PbSO (space group P2₁2₁2) | DFT-PBEsol (remark: doubtful: the cell and its end members may not have kept one structure) | energy of mixing from PbO2 and PbS2 in the Pbcn structure 57.21 meV/atom
BaWF₆ (space group Fm3̄m), -1% axial strain in the [001] direction | DFT-PBEsol (remark: without LO-TO splitting) | highest zone-center phonon 631 cm-1
Ru₃Ir (space group Pmm2) | hybrid DFT (HSE06) | density of states within about 0.2 eV of the Fermi level 0.688 states/eV per atom | mean Fermi velocity 6.643 10⁵ m/s
La₂RuPtSi₆ (space group Amm2) | DFT-PBEsol | mean distance from Ru to its 5 nearest neighbours 2.347 Å
cubic spinel Ge₃N₄, under an applied pressure of 5 GPa | DFT (r2SCAN) (remark: without LO-TO splitting) | highest zone-center phonon 880 cm-1 [measured: Ge3N4 (Fd-3m) at ambient pressure: highest zone-centre phonon = 856 cm⁻¹ (powder, Raman spectroscopy)]
GeHfO4 (space group Cmmm) | SevenNet-0 (machine-learned potential) | volume 11 Å³/atom [measured: GeHfO4 (I41/a): volume = 10.34 Å³/atom (diffraction)]
InYO2 (space group R-3m) | DFT (r2SCAN) | formation energy -1.8 eV/atom
HfMoVN₃ (space group Imm2) | DFT-PBEsol | lowest optical phonon at the zone centre (negative if imaginary) -272.3 cm⁻¹